Crystal, Symmetry, System, lab value, Functional, Remark, Result
rock-salt SrS, Fm-3m, -, volume = 27.14 Å³/atom (diffraction), DFT (PBE), -, volume 27.8 Å³/atom
TiGeO4, Cmmm, +1% biaxial strain in the (100) plane, -, GW (G0W0@PBEsol), -, computed smallest direct gap 2.713 eV
C, Fd-3m, -, -, rev-vdW-DF2, -, energy relative to the P63/mmc structure 40.81 meV/atom
KMgScN2, P-4m2, "+2.4% uniaxial strain along [001], other dimensions held", -, DFT (PBEsol), -, lowest optical phonon at the zone centre (negative if imaginary) 46.18 cm⁻¹
Pt3TeSSe4, Cm, -, -, r²SCAN+D3(BJ), -, volume 21.4 Å³/atom
Ca2HfO4, Pbam, -, -, MACE-MPA-0 (machine-learned potential), -, volume 13.4 Å³/atom
MoAg, P-6m2, -, -, MACE-MPA-0 (machine-learned potential), -, lowest optical phonon at the zone centre (negative if imaginary) 68.73 cm⁻¹
La5Sn3, P63/mcm, (10-10) in-plane biaxial strain of +1%, -, MACE-MPA-0 (machine-learned potential), -, volume 34.2 Å³/atom
indium monotelluride, P63/mmc, "uniaxial strain ∥ [11-20]: +1.5%, transverse dimensions constant", "InTe (P63/mmc): band gap = 2.1 eV (film, 1 layer, scanning tunnelling spectroscopy)", PBE+D3(BJ), -, computed band gap 0.20 eV
zinc orthostannate, Pbam, (001) in-plane biaxial strain of -0.5%, -, DFT (PBEsol), -, volume 11.6 Å³/atom
boron nitride, Fmm2, -, BN (F-43m): volume = 5.91 Å³/atom (diffraction), DFT-LDA, -, volume 8.8 Å³/atom
Fe2CoNi5, Pmmm, -, -, DFT (PBE), -, computed band gap 0.00 eV
ScBiO3, Cc, (100) in-plane biaxial strain of -3.6%, unstrained ScBiO3 (C2): volume = 13.73 Å³/atom (diffraction), r2SCAN meta-GGA, -, volume 13.1 Å³/atom
In2CoNiBi2, R3m, +2.25% uniaxial strain along [0001], -, DFT (PBEsol), -, mean transverse strain -0.866 %
NbSSe, -, 2D sheet, -, DFT (PBE), doubtful, work function 5.71 eV
TiNbN2, P4/mmm, (001) in-plane biaxial strain of -0.75%, -, DFT (PBE), -, lattice constant a 3.051 Å; lattice constant c 4.339 Å; density 6.939 g/cm³; mean distance to the nearest neighbour 2.157 Å; shortest distance from Ti to its first shell of neighbours 2.157 Å; longest distance from Ti to its first shell of neighbours 2.169 Å
barium iron niobate, Amm2, "(001) plane strained biaxially by -1.5%, remaining dimensions unchanged", -, CHGNet 0.3.0 (machine-learned potential), -, "energy relative to the unstrained cell 5.361 meV/atom; mean in-plane stress, positive in tension -4.316 GPa"
Cs2NaBiI6, Fm-3m, "+1.5% biaxial strain in the (111) plane, other dimensions held", -, r2SCAN meta-GGA, -, "energy relative to the unstrained cell 1.789 meV/atom; mean in-plane stress, positive in tension 0.418 GPa"
Ta2NbP3, Pmc21, -, -, DFT-LDA, -, density of states within about 0.4 eV of the Fermi level 0.471 states/eV per atom
Ni3Cd2Ga, P4/mmm, -, -, DFT (PBE), -, lowest optical phonon at the zone centre (negative if imaginary) 82.92 cm⁻¹
CrB-type CuZr, -, "ε_[001] = +2%, uniaxial", unstrained CuZr (amorphous): density = 7.3 g/cm³ (melt-spun metallic glass ribbon), DFT (PBEsol), -, lattice constant a 3.162 Å; lattice constant b 10.34 Å; lattice constant c 4.167 Å; density 7.547 g/cm³; mean distance to the nearest neighbour 2.646 Å; shortest distance from Zr to its first shell of neighbours 2.743 Å
YAl2Si2, P-3m1, "ε_[1-100] = +1.2%, uniaxial", -, r2SCAN meta-GGA, -, mean transverse strain -0.330 %
AgCu7O4, P2/m, -, -, r2SCAN meta-GGA, -, mean electron mass 2.66 m_e
boron thiophosphate, I222, (001) in-plane biaxial strain of +3.6%, -, PBEsol+D3, -, "energy relative to the unstrained cell 14.05 meV/atom; mean in-plane stress, positive in tension 3.110 GPa"
NbO, Pm-3m, -, -, DFT (PBEsol), -, density of states within about 0.2 eV of the Fermi level 0.373 states/eV per atom
kesterite CZTSe, I-4, -, Cu2ZnSnSe4 (I-42m): volume = 22.93 Å³/atom (diffraction), DFT (PBEsol), -, volume 22.6 Å³/atom
GaVGe2, R3m, -, -, rev-vdW-DF2, -, energy of formation 0.18 eV/atom
MgCd2ZnO4, P3m1, (0001) in-plane biaxial strain of -3%, -, DFT (PBEsol), -, volume 13.5 Å³/atom
cubic aluminum phosphide, -, (110) in-plane biaxial strain of +1%, -, GFN1-xTB (tight binding), -, "energy relative to the unstrained cell 1.817 meV/atom; mean in-plane stress, positive in tension 1.335 GPa"
W3MoRu2, Amm2, -, -, DFT (PBEsol), -, density of states within about 0.2 eV of the Fermi level 0.820 states/eV per atom
SnSi4C3Ge2, P3m1, under 5 GPa, -, DFT (PBEsol), -, density of states within about 0.2 eV of the Fermi level 0.156 states/eV per atom
Zr6NiZn, Pm-3, -, -, SevenNet-0 (machine-learned potential), -, energy of formation -0.10 eV/atom